Simulation summary

crystal; space group; system; theory; remark; result; experiment
TiMoCo6; Fm-3m; -; PET-OMat-S (machine-learned potential); -; enthalpy of formation -0.16 eV/atom; -
NaCl3; R-3m; uniaxial ε_[1-100] = +1%, ε⊥ = 0; hybrid DFT (HSE06); doubtful; hole eff. mass (directional harmonic avg.) 2.330 m_0; -
Sr3Ta2TiO9; P-3m1; -0.8% axial strain in the [11-20] direction; DFT (r2SCAN); -; "mean density of states in a window of roughly ±0.4 eV centred on EF 0.228 states/eV per atom; strain energy 0.610 meV atom⁻¹; σ_uniaxial (tensile > 0) -1.913 GPa"; -
Sr2LaTaO6; R-3; -; DFT (r2SCAN); -; calculated bandgap 4.20 eV; -
Ca2SbI; P3m1; -; DFT-PBEsol; -; "modulus of rigidity (Hill average) 4.87 GPa; E_VRH 13.79 GPa; second-order elastic constant C11 43.92 GPa; second-order elastic constant C12 17.05 GPa; second-order elastic constant C13 18.82 GPa"; -
NaPbRhH6; F-43m; -; WC; -; softest optical mode frequency at q = 0 (negative if unstable) 86.50 1/cm; -
Mn2Fe3Pt2Ni; Pmm2; -; DFT-PBEsol; "not the ground state; doubtful"; "mean density of states in a window of roughly ±0.2 eV centred on EF 1.286 states/eV per atom; spin polarization P close to the Fermi level -17.29 %"; -
Kr; Fm-3m; -; r2SCAN+rVV10; -; V/N 43.3 A^3/atom; -
ordered Hf0.5Zr0.5N; C2/m; under biaxial strain of +0.5% in the (001) plane; DFT (r2SCAN); -; "mean density of states in a window of roughly ±0.4 eV centred on EF 0.305 states/eV per atom; strain energy 0.824 meV atom⁻¹; ⟨σ∥⟩ (tension positive) 2.507 GPa"; -
Hf3RuC2N2; R-3m; -; DFT (r2SCAN); -; "ρ 12.57 g cm⁻³; average nearest-neighbor distance 2.211 Å; a 3.267 Å; lattice constant c 29.52 Å; mean bond length between the Ru site and its 6 nearest neighbours 2.176 Å"; -
BeCd5Te6; P3m1; -; DFT (r2SCAN); -; electron effective mass 0.11 m_0; -
rosiaite (PbSb2O6); -; under biaxial strain of -3% in the (0001) plane; DFT (r2SCAN); -; "a 5.158 Å; lattice constant c 5.597 Å; ρ 7.039 g cm⁻³; average nearest-neighbor distance 2.041 Å; min. Sb–1NN distance 1.977 Å; largest Sb–ligand distance in the first coordination shell 1.977 Å"; unstrained PbSb2O6 (P-31m): a = 5.295, c = 5.372 Å (single crystal, single-crystal X-ray diffraction)
AlB2-type TaB2; P6/mmm; -; SCAN; -; enthalpy of formation -0.60 eV/atom; formation enthalpy = -209.2 kJ/mol (298 K)
PtIrNi; P3m1; -; DFT-PBEsol; -; "mean density of states in a window of roughly ±0.2 eV centred on EF 1.736 states/eV per atom; spin polarization P close to the Fermi level -4.05 %; maximum local spin moment 0.457 Bohr magnetons"; -
RuSi2; P4/mmm; -; hybrid DFT (HSE06); -; "mean density of states in a window of roughly ±0.2 eV centred on EF 0.177 states/eV per atom; average Fermi velocity 5.059 10⁵ m/s"; -
IrNi6Cu; P4/mmm; -; DFT (LDA); -; magnetic moment 0.25 μ_B/atom; -